Simulation summary

When In5AlAs6 (Cm) is calculated with DFT (r2SCAN), the hole effective mass (harmonic mean over directions) is 0.076 mₑ.
We ran PBE+D3(BJ) on TaWS3Se (P3m1) (+0.5% equibiaxial strain in (0001)) and found that its electronic DOS in a window of about ±0.2 eV centered on the Fermi energy is 0.408 states/eV per atom, its elastic strain energy is 0.724 meV/atom and its average in-plane stress (σxx + σyy)/2 (tensile > 0) is 1.323 GPa.
We ran PBE+D3(BJ) on Au2Ga2SSe3 (P3m1) and found that its ρ_calc is 7.153 g cm⁻³, its ⟨dNN⟩ is 2.546 angstrom, its a is 4.424 angstrom and its lattice parameter c is 10.99 angstrom.
We ran DFT (r2SCAN) on zinc-blende AlP and found that its E_f is -0.75 eV/atom. Experimentally, it has a formation enthalpy of -39.8 kcal/mol (298 K).
We ran hybrid DFT (HSE06) on SnGeSi4 (Imm2) and found that its calculated bandgap energy is 0.93 eV.
When InGaZnO4 (R3m) (+1% uniaxial strain along [11-20]) is calculated with AM05, the calculated bandgap energy is 1.22 eV. When unstrained InGaZnO4 (R-3m) is measured, the band gap is 3.27 eV (powder, optical gap).
When InGa3N4 (P63mc) (shear strain of +2.25% between the [1-100] and [0001] directions) is calculated with GLLB-SC, the calculated bandgap energy is 2.17 eV. In the lab, InGa3N4 (alloy, P63mc) shows a band gap of 2.55 eV (film, 105 nm, 295 K, optical transmission).
We ran PBE+D3(BJ) on Ga8Te3Se3S2 (Pm) (shear strain of +6.75% between the [100] and [010] directions) and found that its me* is 0.13 mₑ.
When SiIn (I-4m2) (at 1.5 GPa) is calculated with PW91, the electronic DOS in a window of about ±0.2 eV centered on the Fermi energy is 0.509 states/eV per atom and the Fermi velocity averaged over the Fermi surface is 10.08 10⁵ m/s.
When Sn3Se2Te (P-3m1) (+1.5% equibiaxial strain in (0001)) is calculated with SevenNet-0 (machine-learned potential), the elastic strain energy is 1.619 meV/atom and the average in-plane stress (σxx + σyy)/2 (tensile > 0) is 0.575 GPa.
We ran PET-MAD-S 1.6 (machine-learned potential) on LiI (P63mc) (-0.75% biaxial strain in the (0001) plane) and found that its elastic strain energy is 0.225 meV/atom and its average in-plane stress (σxx + σyy)/2 (tensile > 0) is -0.129 GPa.
We ran DFT (r2SCAN) on fcc Ag and found that its electronic DOS in a window of about ±0.2 eV centered on the Fermi energy is 0.257 states/eV per atom, its Fermi velocity averaged over the Fermi surface is 14.73 10⁵ m/s, its G_VRH is 29.51 GPa, its Hill-averaged Young's modulus is 80.83 GPa, its elastic constant C11 is 124.0 GPa and its elastic constant C12 is 92.75 GPa. In the lab, Ag (Fm-3m) shows a shear modulus of 29.5 GPa, a Young's modulus of 82.7 GPa (293 K, isotropic aggregate), a C11 of 124 GPa (A1, single crystal, 298 K, adiabatic) and a C12 of 93.67 GPa (single crystal, 293 K, adiabatic).
We ran DFT-PBE on C15 CeMg2 (remark: doubtful: it includes the strain energy of another functional's geometry) and found that its E_f is 0.02 eV/atom.
When Li2ThN2 (P-3) (at 6 GPa) is calculated with DFT (r2SCAN), the frequency of the lowest Γ-point optical mode (negative values denote imaginary frequencies) is 24.20 cm⁻¹, the orientationally averaged electronic relative permittivity εr,∞ is 6.346, the mean long-wavelength refractive index is 2.519 and the birefringence (ne − no) is -0.370.
We ran PET-OMat-S (machine-learned potential) on rock-salt VC (+2% equibiaxial strain in (001)) and found that its mean atomic volume is 9.3 Å³ per atom. As measured, unstrained VC (Fm-3m) has a volume of 9.14 Å³/atom (diffraction).
We ran GW (G0W0 from PBE) on zinc-blende CdS (F-43m) and found that its calculated bandgap energy is 1.79 eV. In the lab, it shows a band gap of 2.46 eV (zincblende, 298 K).